Calculated properties

When LuGa$_3$ (space group Pm$\bar{3}$m) is calculated with rev-vdW-DF2, the volume is 18.3 Å³/atom. Measurements on it find a volume of 18.11 Å³/atom (diffraction).
We ran MS2 on TaW3 (space group R-3m) (remark: doubtful: it includes the strain energy of another functional's geometry) and found that its formation energy is 0.48 eV/atom.